Computed values

When InZn2Pd4Ca in R-3m is calculated with DFT-r2SCAN, the V/N is 16.5 Å3/atom.
When C4H4CdN4O6 in P21/c is calculated with r2SCAN+rVV10, the V/N is 10.8 Å3/atom. Measurements on it find a volume of 11.09 Å³/atom (150 K, diffraction).